We ran HSE06 on rhombohedral CdIn<sub>2</sub>O<sub>6</sub>Zn<sub>2</sub> in R3m and found that its calculated E<sub>g</sub> (direct) is 2.062 eV.

We ran HSE06 on scheelite-type calcium molybdenum oxide and found that its average volume per atom is 13.1 Å3/atom. Experiment gives it a volume of 12.99 Å³/atom (298 K, diffraction).

When Cu2SnS3 in Cc (-1% uniaxial strain along [001]) is calculated with PBEsol, the longest S bond length in the first coordination shell is 2.519 Å and the avg. transverse strain ε<sub>T</sub> is 0.332 %.

We ran PBEsol on rhombohedral Lu<sub>2</sub>SeSi in R-3m and found that its C<sub>13</sub> is 52.05 GPa, its C<sub>33</sub> is 128.6 GPa, its C<sub>44</sub> is 69.20 GPa, its orientationally averaged unscreened plasma frequency is 2.879 eV, its Drude plasma frequency for light polarized in the basal plane is 3.088 eV and its c-axis Drude plasma frequency is 2.407 eV.

We ran HISS on CoGaGe in F-43m (remark: without LO-TO splitting) and found that its highest phonon wavenumber at q = 0 (without LO–TO splitting) is 242 cm^-1.

We ran HSE06 on orthorhombic Ir<sub>5</sub>Tl in Cmmm (at the lattice parameters of Pt<sub>5</sub>Tl) and found that its lowest optical-branch frequency at the BZ center (negative for an imaginary mode) is -113.0 cm^-1.

When K2TaNbO6 in Imm2 (+2% biaxial strain in the (010) plane) is calculated with PBEsol, the lowest optical-branch frequency at the BZ center (negative for an imaginary mode) is 135.2 cm^-1, the average high-frequency dielectric constant is 5.114 and the directionally averaged long-wavelength refractive index is 2.261. Experiment gives KTa0.5Nb0.5O3 (alloy) a refractive index of 2.275 (film, at 488 nm).

We ran HSE06 on Sc3Pt2Ga in P4/mmm and found that its C<sub>33</sub> is 190.4 GPa, its C<sub>44</sub> is 67.59 GPa, its VRH Poisson's ratio is 0.311, its polycrystalline longitudinal sound velocity is 4.598 km s⁻¹, its transverse wave speed c<sub>T</sub> in a polycrystalline solid is 2.409 km s⁻¹ and its θ<sub>D</sub> from elastic constants is 305.7 K.

When orthorhombic GaPSc<sub>2</sub> in Cmcm (biaxially strained by +0.5% in the (001) plane) is calculated with r2SCAN, the average volume per atom is 19.6 Å3/atom.

We ran HISS+SOC on tetragonal GaIr<sub>2</sub>Zn in P4/mmm and found that its calculated bandgap is 0.00 eV.

When tetragonal Cu<sub>2</sub>LaNbTa in I-4m2 is calculated with LDA (remark: doubtful: it includes the strain energy of another functional's geometry), the ΔH<sub>f</sub> is 0.23 eV per atom.

We ran HSE06 on tetragonal Cu<sub>4</sub>O<sub>3</sub> in I4<sub>1</sub>/amd and found that its highest spin moment of any atom is 0.726 μB. Measurements on it find an ordered moment of 0.46 μB (for Cu, on Cu²⁺, the only magnetic site, by neutron diffraction, on a natural single crystal).